Computed values

crystal  symmetry  case  method  remark  result  experiment
InLuCsF₇  Amm2  -  DFT-PBEsol  -  θ_D from the mean sound velocity 319.9 K  -
AuV₂  C2/m  -  MS0  -  electronic DOS in a window of about ±0.2 eV centered on the Fermi energy 1.029 states/eV per atom  -
GaAgY  P-6m2  -  DFT-r2SCAN  -  out-of-plane (c-axis) ρλ product 17.64 10⁻¹⁶ Ω m²  -
Ga₅NAs₄  I-4  -  GFN1-xTB (tight binding)  -  VRH shear modulus G 32.81 GPa; Young's modulus (Voigt–Reuss–Hill average) 83.67 GPa; second-order elastic constant C11 100.4 GPa; second-order elastic constant C12 39.39 GPa; second-order elastic constant C13 46.61 GPa; second-order elastic constant C33 92.39 GPa  -
InSn₂Au₃  P-6m2  -  DFT-HSE06  -  electronic DOS in a window of about ±0.2 eV centered on the Fermi energy 0.304 states/eV per atom  -
black orthorhombic caesium lead triiodide  -  biaxially strained by +1% in the (001) plane  DFT-HSE06  -  frequency of the lowest Γ-point optical mode (negative values denote imaginary frequencies) 14.66 1/cm  -
WNbC  P3m1  -  DFT-PBEsol  -  electron-phonon resistivity at 300 K 10.8 micro-ohm cm  -
Sn₂Ni₃Cu₂  R-3m  with the lattice vectors of Au₂Ni₃Sn₂  DFT-r2SCAN  -  mean NN distance 2.565 Å; average nearest-neighbor distance at the 11-coordinate Cu site 2.803 Å  -
PdSe  P42/mmc  at 3 GPa  vdW-DF3-opt1  -  electronic DOS in a window of about ±0.2 eV centered on the Fermi energy 0.319 states/eV per atom; average electron speed at the Fermi level 2.755 10⁵ m/s  -
Zn₂Be₂STe₃  Pmm2  -  AM05  -  m_e* 0.27 m_0  -
WVNb  P4/nmm  -  MACE-MPA-0 (machine-learned potential)  -  formation enthalpy -0.03 eV atom⁻¹  -
Cd₃MgS₄  P3m1  +1.5% strain applied along the [0001] axis  DFT-PBEsol  -  E_strained − E_unstrained 1.083 meV/atom; σ (uniaxial, tension positive) 0.977 GPa  -
ZnNi₂Sc₃  P4/mmm  biaxially strained by -2.4% in the (100) plane  r2SCAN-L  -  mean atomic volume 16.2 Å³/atom  -
Al₄NiY₃  Im-3m  -  DFT (LDA)  -  electronic DOS in a window of about ±0.4 eV centered on the Fermi energy 0.769 states/eV per atom; largest normal-mode wavenumber at the simulation cell's Brillouin-zone center 319.3 1/cm  -
Zn₂MgS₃  P3m1  at 2 gigapascals  DFT-r2SCAN  -  lattice thermal conductivity at 300 K, averaged over x, y and z 18.45 W m-1 K-1; phonon thermal conductivity perpendicular to the c-axis at 300 K 20.23 W m-1 K-1; c-axis lattice thermal conductivity at 300 K 14.89 W m-1 K-1; κ_l,avg (300 K, no isotope scattering) 19.34 W m-1 K-1  -
Al₂InBN₄  P-42m  +3.6% strain along [001], no Poisson relaxation  vdW-DF-cx  -  theoretical bandgap energy 2.15 eV  -
RhRuReGe  F-43m  -  DFT-PBEsol  -  electronic DOS in a window of about ±0.2 eV centered on the Fermi energy 1.835 states/eV per atom; average electron speed at the Fermi level 1.803 10⁵ m/s  -
Mo2RuCu  P4mm  -  TM  -  electronic DOS in a window of about ±0.2 eV centered on the Fermi energy 1.006 states/eV per atom; average electron speed at the Fermi level 2.558 10⁵ m/s  -
AlBP2  R3m  at 4 GPa  DFT-r2SCAN  -  unit cell dimension a 3.480 Å; unit-cell parameter c 17.68 Å; ρ 2.679 g cm⁻³; mean NN distance 2.063 Å; minimum distance from P to its nearest neighbors 1.956 Å; maximum first-shell P–neighbour separation r_max 2.340 Å  -
PbCd₂MgSSe₃  Pm  -  DFT-PBEsol  -  frequency of the lowest Γ-point optical mode (negative values denote imaginary frequencies) 28.88 1/cm; mean high-frequency relative permittivity 7.417; polarization-averaged long-wavelength refractive index 2.724  -
InNb₅  P-62m  with the lattice vectors of Zr₅In  PBEsol+DMFT  -  largest lasting magnetic moment of any d shell in the paramagnetic regime 0.211 μB; largest instantaneous d-electron local moment 1.803 μB; quasiparticle mass enhancement 1.174  -
SnZnCu₂SeSTe₂  Cm  -  DFT-r2SCAN  -  frequency of the lowest Γ-point optical mode (negative values denote imaginary frequencies) 55.10 1/cm  -
rock-salt yttrium(III) nitride  -  sheared by +3.6% between the [001] and [110] axes  M08-HX  -  theoretical minimum vertical band gap 3.846 eV  unstrained YN (Fm-3m): smallest direct gap = 1.45 eV (powder, optical absorption edge)
trimagnesium dinitride  P6₃/mmc  -  PET-OMAD-S (machine-learned potential)  -  bulk elastic modulus 112 GPa  -
Al₂Ga₄As₅P  Cm  -  DFT-PBEsol  -  mean atomic volume 22.3 Å³/atom  -
AlAgTi  Immm  -  DFT-PBEsol  -  polycrystalline longitudinal sound velocity 5.599 km/s; S-wave velocity of the polycrystalline material 2.988 km/s; θ_D from the mean sound velocity 393.6 K  -
PbCdS2  Pmn21  at 1 GPa  MACE-MPA-0 (machine-learned potential)  without LO-TO splitting  top zone-centre optical mode 226 1/cm  -
IrTi  Cmmm  -  PET-OMat-S (machine-learned potential)  -  VRH shear modulus G 71.05 GPa; Young's modulus (Voigt–Reuss–Hill average) 191.9 GPa; ν (Hill average) 0.351; polycrystalline longitudinal sound velocity 4.835 km/s; S-wave velocity of the polycrystalline material 2.318 km/s; θ_D from the mean sound velocity 314.1 K  -
CuAgZn  I4mm  -  DFT-PBEsol  -  mean atomic volume 13.8 Å³/atom  -
ZrCdCu₂S₂Se₂  Fmm2  -  DFT (LDA)  -  m_e* 0.75 m_0  -
Ga₂SbS₄  I4/m  +2.4% (001) biaxial strain, out-of-plane dimension fixed  DFT-PBEsol  without LO-TO splitting  top zone-centre optical mode 382 1/cm  -
CaTlSeCl  R3m  -  DFT-r2SCAN  -  m_e* 1.15 m_0  -